DFT results

CuO in P4₂/mmc, No. 131, (101) facet, 5.1 Å film | PBEsol+D3(BJ) | work function 5.3 eV [measured: CuO (C2/c): work function 5.34 eV (photoemission)]
Pt₃Ge₂ in Cmcm, No. 63 | PET-OMat-S (machine-learned potential) | ΔEf -0.4 eV/atom
Ca₃NbO₄ in Pm3̄m, No. 221 | SevenNet-l3i5 (machine-learned potential) | volume per atom 13 Å³ per atom
Mo₃C₂P in R32, No. 155, neutral vacant molybdenum site (Va_Mo), 24-atom cell | DFT (PBEsol) | near-Fermi-level density of states (DOS, window half-width ≈ 0.4 eV) 0.400 states/eV per atom
body-centered tetragonal In, (101) facet, 12.9 Å film | DFT (PBEsol) | near-Fermi-level density of states (DOS, window half-width ≈ 0.2 eV) 0.494 states/eV per atom
B1 ZnO, (001) facet, 6.4 Å film | DFT (PBEsol) | mean nearest-neighbour distance 2.117 angstrom | film thickness t from the outermost nuclear positions 4.295 angstrom | shortest interatomic distance 2.100 angstrom
HfZrAs₄ in Pmn2₁, No. 31, (100) facet, 5.5 Å film | PET-OMat-S (machine-learned potential) | surface energy per unit area 1.2 J/m²
Ge₃SiC in R3m, No. 160, antimony atom occupying a silicon lattice site (Sb_Si) (site 1 of 2), 1 in 8 | SevenNet-l3i5 (machine-learned potential) (remark: doubtful: it relaxed to a cell whose proportions differ from the given one's by over 8%) | substitutional energy 0.8 eV
La₃YO₆ in P3m1, No. 156, (112̄0) facet, 7.7 Å film | r2SCAN+rVV10 | ionisation energy 4.3 eV
CdSb-type ZnAs, (001) facet, 11.5 Å film | HSE06@PBE | calculated VBM–CBM gap 1.1 eV [measured: bulk ZnAs (Pbca): band gap 0.9 eV (diffuse reflectance)]
PdCo3Si8 in Cmmm | PW91 | near-Fermi-level density of states (DOS, window half-width ≈ 0.4 eV) 0.260 states/eV per atom
alpha-Si3N4 in P31c, neutral Si vacancy (site 2 of 2), 28-atom cell | LAK (remark: doubtful: the cell, or its vacuum, may be too small for this result) | calculated width of the largest electronic gap close to EF 3.454 eV | calculated electronic gap between occupied and empty levels 0.045 eV [measured: undoped Si3N4 (P31c): optical gap 5.6 eV (powder, diffuse reflectance edge)]
HfTaSe₄ in P2/m, No. 10, 2D sheet, 3 layers | PBE+D3(BJ) | near-Fermi-level density of states (DOS, window half-width ≈ 0.2 eV) 0.375 states/eV per atom
TaW₅N₆ in P3m1, No. 156, oxygen atom occupying a nitrogen lattice site (O_N) (site 1 of 6), 16.7% O | DFT (PBE) | near-Fermi-level density of states (DOS, window half-width ≈ 0.4 eV) 0.694 states/eV per atom
In2AlAs3 in P3m1, (11-20) surface, 4.3 Å film | DFT (PBE) | ionisation energy 5.3 eV
SnPS₃ in Pc, No. 7 | r2SCAN meta-GGA | calculated width of the largest electronic gap close to EF 2.379 eV | calculated electronic gap between occupied and empty levels 2.379 eV
Cd₆Zn₄S₆TeSe₃ in P1, No. 1 | DFT (PBEsol) | average electron effective mass 0.10 m_0
TiWTe₈ in P422, No. 89 | DFT (PBEsol) (remark: without LO-TO splitting) | maximum zone-center phonon frequency (no LO-TO splitting) 242 1/cm
orthorhombic ZnGeN2 in Pna21, (100) surface, 11.0 Å film | DFT (PBE) | ionisation energy 5.5 eV
Mn₂Sb in P4/nmm, No. 129, (100) facet, 3.9 Å film | RPBE (remark: not the ground state) | magnetic moment per atom 2.4 Bohr magnetons per atom
Ge₅Si in P3̄m1, No. 164, neutral vacant silicon site (Va_Si), 36-atom cell | r2SCAN meta-GGA | mean radial shift ⟨Δr⟩ of the defect's first neighbours (negative if inward) -0.217 angstrom | maximum change in position of a host atom 0.385 angstrom
cubic BaF₂ in Fm3̄m, No. 225, (111) facet, 7.2 Å film | HSE06@PBE | ionisation energy 9.0 eV
YMn₆Sn₅Ge in P6̄m2, No. 187 | MACE-MPA-0 (machine-learned potential) | compression modulus 70 GPa
L10 MnGa, (110) facet, 5.8 Å film | DFT (PBE) | magnetic moment per atom 1.5 Bohr magnetons per atom
Cd₄HgS₅ in I4̄m2, No. 119, (100) facet, 8.4 Å film | Stillinger-Weber (force field) | surface energy per unit area 0.9 J/m²
HfSnS₄ in Imma, No. 74 | optB88-vdW | calculated VBM–CBM gap 0.4 eV
TiPI in P3m1, No. 156, selenium atom occupying a phosphorus lattice site (Se_P), 1 in 9 | PBE+D3(BJ) | calculated width of the largest electronic gap close to EF 0.624 eV | calculated electronic gap between occupied and empty levels 0.000 eV
rutile IrO₂, (100) facet, 11.4 Å film | r2SCAN+D3(BJ) | surface energy per unit area 2.6 J/m²
GaS in P6₃mc, No. 186, 2D sheet, 1 layer | PBE+D3(BJ) | ΔEf -0.7 eV/atom
BiSbSeTe₂ in C2/m, No. 12, 2D sheet, 3 layers | PBE+D3(BJ) | ionisation energy 4.8 eV
Ta₂NbN₃ in Amm2, No. 38, (010) facet, 7.3 Å film | r2SCAN meta-GGA | work function 4.4 eV
Li₂AuCd in Fm3̄m, No. 225, neutral vacant cadmium site (Va_Cd), 32-atom cell | r2SCAN meta-GGA | mean radial shift ⟨Δr⟩ of the defect's first neighbours (negative if inward) -0.211 angstrom | maximum change in position of a host atom 0.211 angstrom